Calculated properties

| formula | symmetry | case | functional | remark | result | experiment |
|---|---|---|---|---|---|---|
| SrCaBi6 | Amm2 | - | r2SCAN meta-GGA | - | DOS within ~0.4 eV of EF 0.480 states/eV per atom | - |
| NbCrN | P4/nmm | +0.8% biaxial strain in the (100) plane | PET-OMat-S (machine-learned potential) | - | mean atomic volume 11.5 Å3/atom | unstrained NbCrN (P4/nmm): volume = 11.36 Å³/atom (diffraction) |
| Ni3Pd3InSn | Pm | - | MACE-MPA-0 (machine-learned potential) | - | mean atomic volume 14.8 Å3/atom | - |
| Ga4Si3GeO14 | R-3m | - | r2SCAN meta-GGA | - | mean atomic volume 9.0 Å3/atom | - |
| CoNiAl4O8 | F-43m | - | revTPSS | not the ground state; doubtful: it includes the strain energy of another functional's geometry | E_f -2.37 eV per atom | - |
| Ca3ZnO | Pm-3m | -2% biaxial strain in the (110) plane | DFT (PBEsol) | - | mean atomic volume 21.0 Å3/atom | - |
| NbV2C | Cmcm | - | r2SCAN meta-GGA | - | E_f -0.45 eV per atom | - |
| CuGaF4 | P-43m | at 4 GPa | rev-vdW-DF2 | - | DOS within ~0.2 eV of EF 1.345 states/eV per atom | - |
| InAl4N2As3 | R3m | on the lattice of InAl4N2P3 | DFT (PBEsol) | - | calculated electronic band gap 0.00 eV | - |
| AlCuSSe | C2/m | - | r2SCAN meta-GGA | - | crystal density 4.598 g/cm3; mean nearest-neighbour distance 2.337 Å; cell parameter a 13.88 Å; unit cell dimension b 3.621 Å; c 6.266 Å; interaxial angle β in the conventional cell 112.4 ° | - |
| Ca2Ti2O5 | P4/mmm | - | DFT (PBEsol) | - | mean atomic volume 11.9 Å3/atom | - |
| YAu3Si2 | P6/mmm | - | AM05 | - | mean atomic volume 18.2 Å3/atom | - |